Calculated properties

According to SOGGA, Ba2OsBiO6 in R-3 (+1.5% uniaxial strain along [1-100]) (remark: not the ground state) has a largest spin moment on one atom of 1.974 μB, an energy relative to the unstrained cell of 0.428 meV/atom and a uniaxial stress, positive in tension of 1.320 GPa.

At the DFT (PBEsol) level, AlNbMo$_4$ in P-3m1 shows a volume of 15.6 Å³ per atom.

At the DFT (r2SCAN) level, YSc$_2$AlN$_4$ in Pmmm shows a mean electron mass of 0.30 electron masses.

At the DFT (r2SCAN) level, δ-tungsten mononitride in P-6m2 (+0.75% shear, axes [0001] and [1-100]) shows a lowest optical phonon at the zone centre (negative if imaginary) of 463.0 cm⁻¹.

At the DFT (r2SCAN) level, BaCdSn$_2$Se$_4$ in C2/m (using the PbCdSn$_2$Se$_4$ cell parameters) shows a mean distance to the nearest neighbour of 2.842 Å and a mean distance from the Ba site to its 6 nearest neighbours of 3.164 Å.

At the DFT (PBEsol) level, Ag$_2$VPO$_6$ in C2/m (4 GPa) shows a theoretical band gap of 1.68 eV.

At the BEEF-vdW level, K$_2$BaO$_2$ in P-3m1 shows a lowest optical phonon at the zone centre (negative if imaginary) of 60.76 cm⁻¹.

According to rigid-ion Morse (force field), scheelite-type zirconium(IV) silicate (+2.4% biaxial strain in (001), no Poisson relaxation) (remark: without LO-TO splitting) has a top optical phonon of 857 cm⁻¹. Measurements on unstrained ZrSiO4 (I41/a) find a highest zone-centre phonon of 887 cm⁻¹ (298 K, Raman).